DFT results

When trigonal potassium silver rhenium chloride KAgReCl6 [P-31c] is calculated with r²SCAN+rVV10, the magnitude of C_Q(Cl) is 28.4 MHz and the maximum chlorine nuclear quadrupole resonance (NQR) frequency is 14.4 MHz.

We ran GW (G0W0@r²SCAN) on rhombohedral BiSb3Te6 [R-3m] and found that its calculated minimum vertical gap between the valence and conduction bands is 0.56 eV, its quasiparticle weight at the valence band maximum is 0.75 and its QP weight at the CBM is 0.76. In the lab, BiSb3Te6 (alloy, R-3m) shows a band gap of 0.17 eV (FTIR absorption edge).

We ran r²SCAN+rVV10 on monoclinic thallium neodymium promethium sulfide Tl3NdPm2S6 [C2/m] and found that its mean Bader charge on thallium atoms is 0.61 e, its mean Bader charge on neodymium atoms is 1.94 e, its mean Bader charge on promethium atoms is 1.93 e and its mean Bader charge on sulfur atoms is -1.27 e.

We ran r2SCAN meta-GGA on rhombohedral Sc-Zn-Al compound Sc2ZnAl3 [R-3m] and found that its incompressibility is 94 GPa.

When Ca3LaPt4 [P4/mmm] is calculated with r2SCAN meta-GGA, the ρλ product along the least favorable axis is 20.8 ×10⁻¹⁶ Ω m².

When orthorhombic Au-Zn-Ga compound AuZn4Ga [Imma] is calculated with r2SCAN meta-GGA, the unscreened Drude plasma energy is 7.29 eV, the minimum Drude plasma frequency over polarization directions is 5.55 eV, the lowest plasmon frequency is 12.09 eV, the plasmonic quality factor −ε_1/ε_2 at 633 nm is 0.49, the total solar absorptance of an opaque surface is 21 % and the T_lum (film thickness 10 nm) is 12 %.

When monoclinic cesium potassium ruthenium oxide Cs2K2RuO4 [C2/m] is calculated with r2SCAN meta-GGA, the O 2p PDOS per atom integrated over occupied states is 5.0 and the centroid of the occupied O 2p PDOS (E_VBM = 0) is -2.57 eV.

When Ca3Y4Se8 [C2/m] is calculated with r²SCAN+rVV10, the atomic volume is 25.8 Å^3/atom.

When orthorhombic Rb2Ga2O(OH)6 [Aea2] is calculated with r2SCAN meta-GGA, the formation energy relative to the convex hull is 0.0 meV per atom, the cohesive energy E_c is 3.96 eV per atom and the density is 3.38 g/cc.

We ran r²SCAN+rVV10 on orthorhombic lanthanum yttrium antimonide LaY3Sb4 [Cmmm] and found that its ρλ product along the least favorable axis is 103 ×10⁻¹⁶ Ω m².

We ran r²SCAN+rVV10 on C14H24FeKN8 [I4/m] and found that its K 3p PDOS per atom integrated over occupied states is 6.0, its centroid of the occupied K 3p PDOS (E_VBM = 0) is -12.06 eV, its Fe 3d PDOS per atom integrated over occupied states is 6.6, its centroid of the occupied Fe 3d PDOS (E_VBM = 0) is -2.11 eV, its C 2p PDOS per atom integrated over occupied states is 2.9 and its centroid of the occupied C 2p PDOS (E_VBM = 0) is -4.57 eV.

We ran r2SCAN meta-GGA on tetragonal Sc-Zr-Cu compound Sc3ZrCu4 [P4/mmm] and found that its incompressibility is 102 GPa.

We ran r2SCAN meta-GGA on tetragonal barium magnesium palladium arsenide Ba2MgPd3As4 [P-4m2] and found that its DOS at E_F is 0.33 per eV per atom.

When orthorhombic scandium copper selenide Sc3CuSe [Cmcm] is calculated with r2SCAN meta-GGA, the net spin moment is 0.00 μ_B/atom.

We ran r²SCAN+rVV10 on monoclinic C22H14BrN3 [Cc] and found that its hole mass parallel to the c-axis is 6.4 m_0.

We ran r2SCAN meta-GGA on tetragonal Ca-Zn-Ga compound CaZn2Ga6 [P4/mmm] and found that its Zn 3d PDOS per atom integrated over occupied states is 9.9, its occupied Zn 3d band centre relative to E_F is -7.77 eV, its Ga 4s PDOS per atom integrated over occupied states is 1.3, its occupied Ga 4s band centre relative to E_F is -5.57 eV, its Ga 4p PDOS per atom integrated over occupied states is 2.1 and its occupied Ga 4p band centre relative to E_F is -4.01 eV.

When tetragonal NbBO4 [I-4] is calculated with r2SCAN meta-GGA, the magnitude of C_Q(B) is 0.0073 MHz, the maximum boron nuclear quadrupole resonance (NQR) frequency is 0.0037 MHz, the V_zz(O) is 7.01 ×10²¹ V/m², the η of the EFG at O is 0.06, the magnitude of C_Q(O) is 4.34 MHz and the maximum oxygen nuclear quadrupole resonance (NQR) frequency is 1.30 MHz.

When monoclinic Y2Te3 (diyttrium tritelluride) [C2/c] is calculated with r²SCAN shifted to the HSE06 gap + SOC, the principal refractive index at 589 nm (12° from a) is 3.90, the index of refraction for b-polarized light (589 nm) is 3.96 and the n at 589 nm along the indicatrix axis 32° from the crystallographic c axis is 4.09.

We ran r2SCAN meta-GGA on hexagonal lanthanum nickel germanide La6NiGe2 [P-62m] and found that its abs. cross section per particle volume (small sphere in water, 400–700 nm) is 16 μm²/μm³ and its abs. cross section per particle volume (small sphere in water, 700–1350 nm) is 4.9 μm²/μm³.

We ran r²SCAN+rVV10 on tetragonal silver cadmium indium sulfide AgCd2InS4 [I-42m] and found that its ratio of bulk modulus to shear modulus is 4.24, its longitudinal sound velocity v_L is 4.12 km/s, its v_t is 1.75 km/s, its Debye velocity is 1.97 km/s, its Debye temperature is 202 K and its minimum phonon thermal conductivity is 0.50 W/(m K).

When monoclinic lithium iron rhodium oxide Li3Fe2RhO6 [C2/m] is calculated with r²SCAN+U shifted to the HSE06 gap, the long-wavelength limit of the optical refractive index n_∞ is 2.24, the high-frequency dielectric constant is 5.02, the refractive index at 589 nm is 2.38, the long-wavelength Δn is 0.275, the birefringence (λ = 589 nm) is 0.383 and the Abbe no. is 9.2.

We ran r2SCAN meta-GGA on orthorhombic Sc-Ir-In compound Sc6Ir2In [Immm] and found that its reflectance (λ = 450 nm) is 47 %, its reflectance (λ = 550 nm) is 50 %, its reflectance (λ = 633 nm) is 54 % and its reflectance (λ = 650 nm) is 54 %.

We ran r²SCAN+rVV10 on orthorhombic SrCaMgSbAs [Cmc21] and found that its ratio of bulk modulus to shear modulus is 1.67, its longitudinal sound velocity v_L is 4.42 km/s, its v_t is 2.55 km/s, its Debye velocity is 2.83 km/s, its Debye temperature is 273 K and its minimum phonon thermal conductivity is 0.56 W/(m K).

We ran HSE06 hybrid DFT on tetragonal holmium yttrium nitride HoY4N5 [I4/mmm] (remark: 4f levels left out) and found that its calculated E_g is 1.06 eV.

We ran r2SCAN meta-GGA on IrCu3 [R-3m] and found that its avg. Im ε_inter for λ from 800 to 2500 nm is 35.

We ran r²SCAN+U on triclinic CuV2Te2O10 [P-1] and found that its largest sphere-integrated spin magnetic moment is 0.73 μ_B.

When orthorhombic barium samarium iron oxide Ba2Sm2Fe4O11 [Cmmm] is calculated with HSE06 hybrid DFT (remark: 4f levels left out), the calculated E_g is 3.37 eV.

We ran r2SCAN meta-GGA on cubic Y-Zn-Ga compound Y2ZnGa [Fm-3m] and found that its L* (CIELAB colour) is 79, its a* is 0.00, its color parameter b* is 0.00 and its CIELAB chroma C* is 0.00.

When orthorhombic CrAsO4 (chromic arsenate) [Imma] is calculated with r²SCAN+U, the incompressibility is 103 GPa.

When monoclinic CuZnGe2O6 [C2/c] is calculated with r2SCAN meta-GGA (remark: elastically unstable), the C44 is 70.7 GPa, the C55 is 41.8 GPa, the C66 is 6.2 GPa, the C15 is 43.0 GPa, the C25 is 27.7 GPa and the C35 is 30.2 GPa.

We ran r²SCAN+rVV10 shifted to the HSE06 gap on C3H5ClN2O [P21/c] and found that its principal refractive index at 589 nm (34° from a) is 1.62, its index of refraction for b-polarized light (589 nm) is 1.75 and its n at 589 nm along the indicatrix axis 16° from the crystallographic c axis is 1.80.

We ran r2SCAN meta-GGA on Y4As2PSe [P2/m] and found that its atomic volume is 24.0 Å^3/atom.